Calculated properties

Crystal  Symmetry  System  Theory  Remark  Formation energy [eV/atom]  observed
In9AlGa2Te3Se9  P31m  -  PBE+D3(BJ)  -  -0.43  -
hexagonal LaCl3  P63/m  -  WC  doubtful: it includes the strain energy of another functional's geometry  -2.49  formation enthalpy -1072.2 kJ/mol (298 K)
rutile VO2  -  -  revPBE  doubtful: it includes the strain energy of another functional's geometry  -2.21  formation enthalpy -713 kJ/mol (tetragonal)
KSn4P3O12  R3c  -  LAK  -  -2.20  -
pyrite-type PtSb2  Pa-3  -  SCAN  doubtful: it includes the strain energy of another functional's geometry  -0.63  formation enthalpy -159.6 kJ/mol (powder, high-temperature direct synthesis calorimetry)
Ni2MgSn  Fm-3m  -  PBE  doubtful: it includes the strain energy of another functional's geometry  -0.19  -
ordered In0.4Ga0.6P  R3m  -  PET-OMAD-S+D3(BJ) (machine-learned potential)  -  -0.25  -
AlGa3O6  Cm  -  WC  -  -2.30  -
NiAs-type PtSb  P6_3/mmc  -  PET-OMAD-S (machine-learned potential)  -  -0.40  formation enthalpy -105 kJ/mol (298.15 K, direct synthesis calorimetry)
Hf3SSe5  Cm  two-dimensional structure, 1L nanosheet  PET-OMat-S+D3(BJ) (machine-learned potential)  -  -1.30  -
Ru2CoCuAl8 intermetallic  P4/mmm  -  PBE  -  -0.40  -
Mg6SiSnGe  Imm2  -  PBE  -  -0.19  -
RuCoAl2 intermetallic  P4/mmm  -  SevenNet-l3i5 (machine-learned potential)  -  -0.66  -
ordered In0.8Ga0.2P0.4As0.6  Imm2  -  PBE+D3(BJ)  -  -0.21  -
alpha-Nb2C  Pnma  -  PET-MAD-S 1.6 (machine-learned potential)  -  -0.62  Nb2C (phase not stated): formation enthalpy -45.4 kcal/mol (298 K)
BaSrCa2Nb4O12  I4mm  -  LDA  doubtful: it includes the strain energy of another functional's geometry  -3.21  -